Simulation summary

zinc-blende AlP (space group F-43m) | DFT (PBEsol) | mean high-frequency relative permittivity 8.303 | direction-averaged n(0) 2.881 | extraordinary minus ordinary refractive index 0.000; vs experiment: electronic permittivity 7.54, refractive index 3 (zincblende, at 500 nm)
rhombohedral SrBaSbBr (space group R3m) | DFT (PBEsol) (remark: doubtful) | mean high-frequency relative permittivity 7.067 | direction-averaged n(0) 2.659
α-lithium nitride, (0001)-plane biaxial strain: -2.4% | DFT-LDA | mean high-frequency relative permittivity 5.799 | direction-averaged n(0) 2.408; vs experiment: unstrained Li3N (P6/mmm): refractive index 2.12 (at 589 nm)
orthorhombic intermetallic CsRbAgBi (space group Amm2) | DFT (PBEsol) (remark: doubtful) | mean high-frequency relative permittivity 7.888 | direction-averaged n(0) 2.808
monoclinic Al2Zn2N2SO (space group Pm) | DFT (PBEsol) (remark: doubtful) | mean high-frequency relative permittivity 5.484 | direction-averaged n(0) 2.342
orthorhombic SnBa2OS3 (space group Immm) | DFT (PBEsol) (remark: doubtful) | mean high-frequency relative permittivity 6.625 | direction-averaged n(0) 2.574
MgTe (space group F-43m), -0.5% biaxial strain in the (110) plane | DFT (PBEsol) | mean high-frequency relative permittivity 5.585 | direction-averaged n(0) 2.363
triclinic BiPbAsSe5 (space group P-1) | DFT (PBEsol) (remark: doubtful) | mean high-frequency relative permittivity 17.98 | direction-averaged n(0) 4.241
rhombohedral Tl3AsSe3 (thallium arsenic selenide) (space group R3m), uniaxial strain ε = +1.5% along [1-100] | DFT (PBEsol) (remark: doubtful) | mean high-frequency relative permittivity 14.50 | direction-averaged n(0) 3.808; vs experiment: unstrained Tl3AsSe3 (R3m): refractive index 3.15 (single crystal, at 3390 nm, light polarised perpendicular to [100])
rhombohedral SrGeBr6 (space group R-3m) | SOGGA (remark: doubtful) | mean high-frequency relative permittivity 4.225 | direction-averaged n(0) 2.055
orthorhombic Cu2Cs4PSb (space group Amm2) | DFT (PBEsol) (remark: doubtful) | mean high-frequency relative permittivity 7.338 | direction-averaged n(0) 2.709
orthorhombic SnCdZnSe3 (tin cadmium zinc selenide) (space group Imm2) | DFT (PBEsol) (remark: doubtful) | mean high-frequency relative permittivity 9.436 | direction-averaged n(0) 3.072
monoclinic Sc2YAlN4 (scandium yttrium aluminum nitride) (space group Cm) | DFT (PBEsol) (remark: doubtful) | mean high-frequency relative permittivity 9.931 | direction-averaged n(0) 3.151
rutile GeO2 (space group P42/mnm) | DFT-LDA | mean high-frequency relative permittivity 4.433 | direction-averaged n(0) 2.106; vs experiment: electronic permittivity 4.4 (along c), refractive index 2.05 (tetragonal, rutile)
monoclinic MgPb2SnS4 (magnesium lead tin sulfide) (space group C2/m) | DFT (PBEsol) (remark: doubtful) | mean high-frequency relative permittivity 14.74 | direction-averaged n(0) 3.840
orthorhombic Zn3Pb2S2Se3 (space group Imm2) | r2SCAN meta-GGA (remark: doubtful) | mean high-frequency relative permittivity 7.434 | direction-averaged n(0) 2.727
tetragonal ordered Mg0.6Hg0.4S (space group I-4m2) | DFT (PBEsol) (remark: doubtful) | mean high-frequency relative permittivity 6.120 | direction-averaged n(0) 2.474
rhombohedral NaIn4I5 (sodium indium iodide) (space group R-3m) | DFT (PBEsol) (remark: doubtful) | mean high-frequency relative permittivity 7.141 | direction-averaged n(0) 2.672
monoclinic Rb2Se5 (rubidium selenide) (space group C2/m) | DFT (PBEsol) (remark: doubtful) | mean high-frequency relative permittivity 9.736 | direction-averaged n(0) 3.120
rhombohedral ZnPb3STe3 (space group R3m) | EV93 | mean high-frequency relative permittivity 7.683 | absorption edge at α = 10 μm⁻¹ 1.976 eV | reflectivity at 589 nm 33.21 % | refractive index at 589 nm 3.569 | imaginary part of the refractive index at 589 nm 0.706 | refractive index at 193 nm 0.969
tetragonal Al7PSb6 (space group I-4m2) | DFT (PBEsol) (remark: doubtful) | mean high-frequency relative permittivity 11.60 | direction-averaged n(0) 3.406
cubic Cs2SeI6 (space group Fm-3m) | DFT (PBEsol) (remark: doubtful) | mean high-frequency relative permittivity 7.099 | direction-averaged n(0) 2.664
β-gallium nitride | DFT (PBEsol) | mean high-frequency relative permittivity 5.976 | direction-averaged n(0) 2.445 | extraordinary minus ordinary refractive index 0.000; vs experiment: electronic permittivity 5.35 (zinc blende, single crystal, 300 K), refractive index 2.398 (cubic, at 589 nm)
tetragonal Lu3O4I (space group P4/mmm) | DFT (PBEsol) (remark: doubtful) | mean high-frequency relative permittivity 5.188 | direction-averaged n(0) 2.278
Pb3ZnS4 (space group P-43m) | HLE16 | mean high-frequency relative permittivity 5.108 | direction-averaged n(0) 2.260 | extraordinary minus ordinary refractive index 0.000
CsSiH (space group P21/m) | DFT (PBEsol) (remark: doubtful) | mean high-frequency relative permittivity 7.714 | direction-averaged n(0) 2.777
trigonal MgSnH6 (magnesium tin hydride) (space group P312) | DFT (PBEsol) (remark: doubtful) | mean high-frequency relative permittivity 5.847 | direction-averaged n(0) 2.418
trigonal CaCd2P2 (calcium cadmium phosphide) (space group P-3m1), (0001)-plane biaxial strain: +1% | DFT (PBEsol) (remark: doubtful) | mean high-frequency relative permittivity 12.38 | direction-averaged n(0) 3.519
delta-vanadyl phosphate, uniaxial strain ε = +1% along [001] | r2SCAN meta-GGA | mean high-frequency relative permittivity 3.834 | direction-averaged n(0) 1.958 | extraordinary minus ordinary refractive index 0.174
cubic KBaSb (potassium barium antimonide) (space group F-43m) | SOGGA (remark: doubtful) | mean high-frequency relative permittivity 6.339 | direction-averaged n(0) 2.518
cubic KBaP (potassium barium phosphide) (space group F-43m) | DFT (PBEsol) (remark: doubtful) | mean high-frequency relative permittivity 6.179 | direction-averaged n(0) 2.486
CaPbTe2 (space group P4/mmm) | DFT (PBEsol) (remark: doubtful) | mean high-frequency relative permittivity 15.58 | direction-averaged n(0) 3.947